| Formula | Symmetry | Case | Functional | Remark | Result | observed |
|---|---|---|---|---|---|---|
| orthorhombic CZSiS | - | - | PBEsol | - | formation energy -0.59 eV per atom | - |
| PbPaSb | P4/nmm | - | r2SCAN+rVV10 | - | density 11.16 g/cm³; energy above competing phases 10 meV/atom; cohesive energy 4.66 eV/atom; states at Fermi level 0.72 per eV per atom | - |
| OsV | Pm-3m | no spin | PBE | - | density 14.55 g/cm³; cohesive energy 7.12 eV/atom; states at Fermi level 1.44 per eV per atom | - |
| Ti2VFe3C | I41/amd | - | r2SCAN | - | volume 12.3 Å³ per atom | - |
| Sr3HfNb2O9 | P-3m1 | no spin | r2SCAN | - | volume 13.4 Å³ per atom | - |
| ferrous sulphate | I41/amd | - | r2SCAN | - | calculated band gap 1.17 eV | - |
| LiBe2BO3F2 | C2 | - | r2SCAN | - | formation energy -2.96 eV per atom | - |
| AuEuGe | P-6m2 | - | r2SCAN | - | formation energy -0.79 eV per atom | - |
| MnSr2I4F2 | P-4m2 | - | r2SCAN+rVV10 | - | magnetic moment 0.00 μB per atom | - |
| PdMn3B4 | Pmmn | - | r2SCAN | - | formation energy -0.32 eV per atom | - |
| Ga5Al4As5Te6 | C2 | - | HSE06 | - | calculated band gap 1.76 eV | - |
| NbAuS2 | P63/mmc | - | r2SCAN | - | density 7.82 g/cm³; energy above competing phases -46 meV/atom; cohesive energy 4.90 eV/atom; states at Fermi level 0.04 per eV per atom | - |
| AlBiO3 | Cm | - | DD-r2SCANH with spin-orbit coupling | - | excess of the least direct gap over the band gap by DD-r2SCANH 0.45 eV | - |
| Ta5ZrB4 | Amm2 | - | PBE | - | magnetic moment 0.00 μB per atom | - |
| VScBa2O6 | Fm-3m | - | HSE06 | - | calculated least direct gap 2.77 eV | - |
| K2VO6As | C2 | - | r2SCAN | - | bulk modulus 35 GPa | - |
| LuAsOBr | P-3m1 | - | HSE06 | - | calculated least direct gap 2.14 eV | - |
| MoSI | F-43m | - | r2SCAN+D4 | - | magnetic moment 0.00 μB per atom | - |
| Bi2ZnBa | I4/mmm | - | r2SCAN+rVV10 | - | formation energy -0.62 eV per atom | - |
| CrSrSiS4 | I-4 | - | r2SCAN+rVV10 | - | volume 22.4 Å³ per atom | - |
| Mn3Se2S | Cmcm | - | r2SCAN | - | volume 18.8 Å³ per atom | - |
| Ni8FeMnSc2 | P-4m2 | - | r2SCAN | - | largest atomic moment 4.02 μB; magnetisation 0.79 T; size of the spin polarisation at Fermi level 75 %; lead of parallel spins over the best other order 86 meV per magnetic atom | - |
| WOs2Be | Fm-3m | - | r2SCAN | - | density 17.66 g/cm³; cohesive energy 7.10 eV/atom; states at Fermi level 0.117 per eV per atom | - |
| BaZn2Sb2 | Pnma | - | r2SCAN+rVV10 | - | energy to give off solid Sb 0.54 eV per Sb atom | - |
| MnSb2Se4 | C2/m | - | r2SCAN | - | volume 27.4 Å³ per atom | - |
| C6H4O2NCl | P1 | - | r2SCAN+D4 | - | calculated band gap 3.48 eV | - |
| ZrScN2 | P4/mmm | - | the RPA on formation and cohesion (on PBE's orbitals) | - | cohesive energy by the RPA 6.77 eV per atom; formation energy by the RPA -1.98 eV per atom | - |
| CoCaF4 | C2/c | - | r2SCAN+U | - | density 3.92 g/cm³; energy above competing phases 45 meV/atom | - |
| potassium tetraoxorhenate(VII) | I-42m | - | r2SCAN | - | volume 18.9 Å³ per atom | KReO4 (I41): volume 16.84 Å³/atom (diffraction) |
| MoGaLa2O6 | P21/c | - | r2SCAN | - | density 7.12 g/cm³; energy above competing phases 57 meV/atom; cohesive energy 6.21 eV/atom | - |
| ScTbSeS2 | Cmcm | - | r2SCAN | 4f moments left out | magnetic moment 0.00 μB per atom | - |
| Be4Rh3 | C2/m | - | r2SCAN | - | magnetic moment 0.00 μB per atom | - |